| Crystal | Symmetry | Case | Functional | Remark | Result | observed |
|---|---|---|---|---|---|---|
| Zr4V8W4CN7 | Fmm2 | - | HSE | doubtful: it includes the strain energy of another functional's geometry | E_f -0.77 eV atom⁻¹ | - |
| Ti8Ta2C5 | P-1, No. 2 | - | r²SCAN | - | electronic DOS in a window of about ±0.4 eV centered on the Fermi energy 0.629 states/eV per atom | - |
| Mg2NiBr6 | C2/m, No. 12 | Cl_Br (next to 2 Mg and 1 Ni), 1 out of 18 | HSE | - | computed energy gap between occupied and unoccupied states 3.523 eV; net spin magnetic moment per cell 6 μ_B; maximum site-projected spin moment 1.621 μ_B | - |
| Ag3Al5 (010) | Cm, No. 8 | 4.4 Å thick layer | r²SCAN | - | mean nearest-neighbor separation 2.614 Å; extent of the slab's atomic coordinates along the surface normal 2.908 Å; shortest interatomic distance 2.539 Å | - |
| Ag2PdO2 (110) | C2/m, No. 12 | 5.6 Å thick layer | GGA-PBEsol | - | IP 5.64 eV | - |
| Hf4Cr3C2N5 | R3m, No. 160 | - | HSE | - | maximum site-projected spin moment 2.562 μ_B | - |
| Ca3MgMo4O16 | C2, No. 5 | - | r²SCAN | - | average nearest-neighbor distance around Mg (CN = 6) 2.194 Å; average nearest-neighbor distance around Ca (CN = 6) 2.351 Å | - |
| CsTl3Cd2Ti2O8 | P-4, No. 81 | - | GGA-PBEsol | - | volume 18.2 Å³ per atom | - |
| AuCu4 (110) | I4/mmm, No. 139 | 3.8 Å thick layer | r²SCAN | - | electronic DOS in a window of about ±0.2 eV centered on the Fermi energy 0.353 states/eV per atom | - |
| Fe2Co3Ga (10-10) | P-3m1, No. 164 | 3.4 Å thick layer | DFT-LDA | - | net magnetic moment μ 1.62 μ_B/atom | - |
| Cu2ZnSnS4 | I-42m | Mn substituting for Sn, 1 in 4 | PBEsol+SOC | - | net spin magnetic moment per cell 3.071 μ_B; maximum site-projected spin moment 3.582 μ_B; largest absolute orbital contribution to an atom's magnetic moment 0.010 μ_B | - |
| Hf4Pt4AlInSb2 | I-4, No. 82 | - | GGA-PBEsol | - | bulk elastic modulus 152 GPa | - |
| Fe3Co2Ga | C2/m, No. 12 | - | HSE | doubtful: the cell and its end members may not have kept one structure | mixing energy relative to Co5Ga and Fe5Ga in the C2/m structure -94.42 meV/atom | - |
| HfTaNbTe6 | Cm, No. 8 | - | r2SCAN+D3(BJ) | - | E_f -0.61 eV atom⁻¹ | - |
| SrRhGa3 (100) | I4mm, No. 107 | 13.0 Å thick layer | HSE | - | electronic DOS in a window of about ±0.2 eV centered on the Fermi energy 0.435 states/eV per atom | - |
| MgMnGe | - | film, in (100) orientation,, ~8 Å thick | GGA-PBEsol | - | net magnetic moment μ 0.73 μ_B/atom | - |
| wolframite-type NiMoO4 | - | - | SOGGA | not the ground state | maximum site-projected spin moment 1.495 μ_B | NiMoO4 (C2/m): ordered moment 1.62 μB (for Ni, 1.5 K, neutron powder diffraction) |
| BaRu2BP | I4mm, No. 107 | V_Ba^0, 25-site supercell | TM | doubtful: the average over energy may be far from the value at the Fermi level itself, and can even change the other way | electronic DOS in a window of about ±0.4 eV centered on the Fermi energy 0.452 states/eV per atom | - |
| Fe2Co4NiPd3 | P1, No. 1 | - | GGA-PBEsol | - | volume 12.0 Å³ per atom | - |
| CrZrCN | R3m, No. 160 | V_Zr^0, 28-atom supercell, elemental reference states | GGA-PBEsol | not the ground state | E_f 4.99 eV | - |
| Ca2MgS3 | Immm | (001) surface, 11.6 Å film | HISS | doubtful: it includes the strain energy of another functional's geometry | specific surface energy 0.97 J/m² | - |
| Ca2ZrO4 | Pbam | H substituting for O (5-fold site), 1 in 16 | SevenNet-l3i5 (machine-learned potential) | - | substitution energy E_sub 5.38 eV | - |
| Ca6ZrSe8 | Fm-3m, No. 225 | Ca_i^0, 30-site supercell | HSE | - | computed energy gap between occupied and unoccupied states 0.000 eV | - |
| Mg2CdS2Se | Cmc21, No. 36 | - | GW (G0W0@PBEsol) | - | computed smallest direct gap 3.538 eV | - |